Calculated properties

Calculations on TiGeSiO6 [P2] (-1% uniaxial strain along [010]) with r2SCAN yield an electron effective mass m* of 3.19 m₀. Calculations on Na2AgBi3S6 [C2/m] (+1% biaxial strain in the (001) plane, other dimensions held) with HSE06 (remark: doubtful: the step to a band edge, which was taken from another method's bands, may not hold here) yield a calculated electronic band gap of 1.56 eV. With PBE, we obtain for TaNbO5 [I4mm] a formation energy per atom of -2.72 eV atom⁻¹. With PET-OMat-S (machine-learned potential), we obtain for Sr3VMnO8 [R3m] (+3% biaxial strain in the (0001) plane) an elastic strain energy of 9.047 meV per atom and a mean biaxial stress (tension positive) of 3.198 GPa. Calculations on barium orthostannate [I4/mmm] (on the lattice of Ba2PbO4) with PBEsol yield an ε_s of 29.1. With optB88-vdW, we obtain for ordered SnS0.5Se0.5Te [P3m1] (on the lattice of Pt2SSeTe2) a near-Fermi-level density of states (DOS, window half-width ≈ 0.2 eV) of 0.450 states/eV per atom. With r2SCAN, we obtain for RuCoNi [C2/m] (+3% uniaxial strain along [010]) (remark: doubtful: two programs disagree under PBEsol) a net magnetization of 1.06 Bohr magnetons per atom. With PBEsol, we obtain for a two-dimensional structure of VTaAs2Br2 a unit-cell parameter a of 3.379 Å, a b of 5.834 Å, a mean nearest-neighbor separation of 2.523 Å, a geometric thickness (center to center of the outermost atoms) of 3.375 Å, a shortest V nearest-neighbour distance of 2.482 Å and a maximum distance from V to its first-shell neighbors of 2.585 Å. With PBE+D3(BJ)+U, we obtain for LaCeBr6 [P-6] (-1% uniaxial strain along [11-20]) a net magnetization of 0.12 Bohr magnetons per atom. Calculations on Li2PbO2 [C2/c] with SevenNet-l3i5 (machine-learned potential) (remark: doubtful: it relaxed to a cell whose proportions differ from the given one's by over 8%; without LO-TO splitting) yield a highest-frequency Γ mode without LO–TO splitting of 774 cm-1. Calculations on ordered PtS0.2Se1.2Te0.6 [P3m1] (-1% biaxial strain in the (0001) plane) with r²SCAN+D3(BJ) yield a cell volume per atom of 22.1 Å3/atom. With SevenNet-0 (machine-learned potential), we obtain for Li2IrO3 [C2/m] a cell volume per atom of 13.2 Å3/atom. Calculations on ordered Hf0.5Zr0.5SiS4 [I-4m2] with PBE yield a formation energy per atom of -1.02 eV atom⁻¹. With PBEsol, we obtain for FePtNi6 [P4/mmm] (-4.5% biaxial strain in the (001) plane, other dimensions held) a net magnetization of 0.78 Bohr magnetons per atom. With PBEsol, we obtain for PdSnSb2 [R3m] a cell volume per atom of 29.9 Å3/atom. Experimentally, Ti3Al (P63/mmc) has a volume of 16.72 Å³/atom (300 K, diffraction). With EAM (force field), we obtain for trititanium aluminide [P6_3/mmc] a cell volume per atom of 17.2 Å3/atom. With PET-OMat-S (machine-learned potential), we obtain for W3Mo5N8 [Pmm2] (Pmm2 order with 56% unlike pairs) a Voigt–Reuss–Hill shear modulus of 203.8 GPa, an E_Hill of 515.9 GPa, an energy relative to the ordered Pm structure of 0.001 meV per atom, a ν_VRH of 0.266, a polycrystalline longitudinal sound velocity of 7.391 km s⁻¹ and a speed of sound (shear waves, polycrystal) of 4.175 km s⁻¹. With PBEsol, we obtain for YZnIn [Imma] a near-Fermi-level density of states (DOS, window half-width ≈ 0.2 eV) of 0.822 states/eV per atom. With LDA, we obtain for copper(II) sulfide [P4_2/mmc] (at 20 GPa) a calculated electronic band gap of 0.00 eV. With MACE-MPA-0+D3(BJ) (machine-learned potential), we obtain for ordered CdSn0.5Ge0.5O3 [R3] a second-order elastic constant C44 of 72.22 GPa. Calculations on CdHgZn2S4 [P3m1] (-1% biaxial strain in the (0001) plane) with PBE yield an elastic strain energy of 1.627 meV per atom and a mean biaxial stress (tension positive) of -1.028 GPa. With LDA, we obtain for mercurous bromide [P6_3mc] (remark: doubtful) a near-Fermi-level density of states (DOS, window half-width ≈ 0.2 eV) of 0.413 states/eV per atom and a mean Fermi velocity ⟨v_F⟩ of 3.970 10⁵ m/s. With LDA, we obtain for Sn2CGe [Pmn2_1] a formation energy per atom of 0.55 eV atom⁻¹. Calculations on Fe2Co2PtNi [P4mm] (+2.4% biaxial strain in the (001) plane, other dimensions held) with MACE-MPA-0 (machine-learned potential) yield an elastic strain energy of 16.50 meV per atom and a mean biaxial stress (tension positive) of 8.511 GPa. With LDA, we obtain for Sn4Ge3Si5 [Cm] (+1% biaxial strain in the (010) plane) a unit-cell parameter a of 11.48 Å, a b of 4.083 Å, a unit-cell edge length c of 13.83 Å, a mass density of 4.268 g/cm³, a mean nearest-neighbor separation of 2.441 Å and a shortest Si nearest-neighbour distance of 2.315 Å. With PBE+D3(BJ), we obtain for BiSbSeTe2 [Cm] (+3% biaxial strain in the (001) plane, other dimensions held) (remark: doubtful: the gap is so narrow that the bands may be inverted) a hole conductivity effective mass (directional harmonic mean) of 0.532 m₀. Experimentally, Mn (β, P4132) at ambient pressure has a band gap of 0 eV (metallic, no gap). Calculations on Mn [Fmmm] (at 10 GPa) with PBEsol yield a calculated electronic band gap of 0.00 eV. With PBEsol, we obtain for GaInNAs [P3m1] a near-Fermi-level density of states (DOS, window half-width ≈ 0.2 eV) of 0.105 states/eV per atom. With PBEsol, we obtain for ordered VSi0.75Ge0.25 [Pmmm] a calculated electronic band gap of 0.00 eV. Calculations on Ba2NiB6O12 [R-3] with PBEsol (remark: doubtful) yield a hole conductivity effective mass (directional harmonic mean) of 6.855 m₀. Calculations on CrTiCN [R3m] with PBEsol (remark: doubtful) yield a near-Fermi-level density of states (DOS, window half-width ≈ 0.2 eV) of 0.665 states/eV per atom. Calculations on ordered Si0.5Sn0.5 [Imm2] (+1.2% biaxial strain in the (001) plane) with HSE06 yield a calculated electronic band gap of 0.18 eV.